Simulation summary

Al₂N₄ScY (P2/m), +3.6% equibiaxial strain in (001), other strain components zero by mBEEF => computed E_g (direct) 1.411 eV
Na₂Se₄TaTl (I4̄2m) by TM => computed E_g (direct) 1.772 eV
CuO₂Rb (Cmcm) by DD-r2SCANH => computed E_g (direct) 4.766 eV
Cd₂Mg₃Se₆Zn (P4̄m2) by HSE => computed E_g (direct) 2.563 eV
Na₂PS₄Sc (P2/m) by HSE => computed E_g (direct) 2.114 eV, orientationally averaged effective hole mass (harmonic average) 0.394 m_0, Hill-averaged shear modulus G_H 38.74 GPa, Hill-averaged Young's modulus 94.87 GPa, isotropic Poisson ratio (VRH) 0.224, longitudinal wave speed c_L in a polycrystal 6.368 km s⁻¹
Be₂Br₆CsK (Cm), ε_biax = +1.5% in the (100) plane by MN12-SX => computed E_g (direct) 4.838 eV
ordered AlAs₀.₂₅Sb₀.₇₅ (Amm2), at a pressure of 3 GPa by TASK => computed E_g (direct) 1.621 eV
BrGaI₂ (P1̄), at a pressure of 4 GPa by r2SCAN+D4 => computed E_g (direct) 2.052 eV
ZnHfN2 (I-42d), +0.8% biaxial strain in the (001) plane by GW (G0W0 from HSE06) => computed E_g (direct) 3.988 eV
calcium acetylide (P4₂/mnm) by LC-ωPBE => computed E_g (direct) 8.666 eV
MgAg2SiTe4 (I-4) by HSE => computed E_g (direct) 1.802 eV, orientationally averaged effective hole mass (harmonic average) 0.384 m_0, Hill-averaged shear modulus G_H 14.65 GPa, Hill-averaged Young's modulus 39.26 GPa, elastic constant C11 53.93 GPa, elastic constant C12 33.19 GPa
InN₄Sc₂Y (Cmmm), ε_biax = -0.5% in the (001) plane by HSE => computed E_g (direct) 1.803 eV, energy relative to the unstrained structure 0.942 meV/atom, average of the two in-plane principal stresses (tension taken as positive) -2.154 GPa
As₄BeCdGe₂ (I4̄), [001] axis strained uniaxially by -1% by HSE => computed E_g (direct) 1.155 eV, energy relative to the unstrained structure 0.559 meV/atom, uniaxial stress (+ tensile, − compressive) -0.791 GPa
strontium peroxide (Immm), [100] axis strained uniaxially by -1% by HSE => computed E_g (direct) 4.350 eV, energy relative to the unstrained structure 0.408 meV/atom, uniaxial stress (+ tensile, − compressive) -0.836 GPa
ordered Ge₀.₁₂₅Si₀.₈₇₅ (Pmm2), ε = +3% along [001], all other strain components zero by GAM => computed E_g (direct) 1.130 eV
half-Heusler PdSnZr by SCAN0 => computed E_g (direct) 2.440 eV
GaInSTe₂ (Cc), ε_biax = -1% in the (001) plane by TASK => computed E_g (direct) 2.291 eV
Ag₂AsBa₂P (P6̄m2) by r²SCAN => computed E_g (direct) 0.529 eV
α-silicon nitride by HSEsol => computed E_g (direct) 6.098 eV [observed: optical gap 5.6 eV (powder, diffuse reflectance edge)]
BrCl₂HRb₄ (P2/m), [100] axis strained uniaxially by -1% by vdW-DF3-opt1 => computed E_g (direct) 3.708 eV
Ca₂O₈Si₃ (C2/m), in the Ca₂Ge₃O₈ lattice by HSE => computed E_g (direct) 5.859 eV
Ruddlesden-Popper strontium orthotitanate, ε_biax = +1.5% in the (110) plane by SCAN+rVV10 => computed E_g (direct) 2.602 eV
Cl₆HgPt (C2/m), [001] axis strained uniaxially by -1.5% by HSE06+D3 => computed E_g (direct) 2.596 eV, energy relative to the unstrained structure 0.510 meV/atom, uniaxial stress (+ tensile, − compressive) -0.379 GPa
Ag₃Te₄V (P4̄3m), ε_biax = -1% in the (110) plane by HISS => computed E_g (direct) 1.536 eV, energy relative to the unstrained structure 0.622 meV/atom, average of the two in-plane principal stresses (tension taken as positive) -0.285 GPa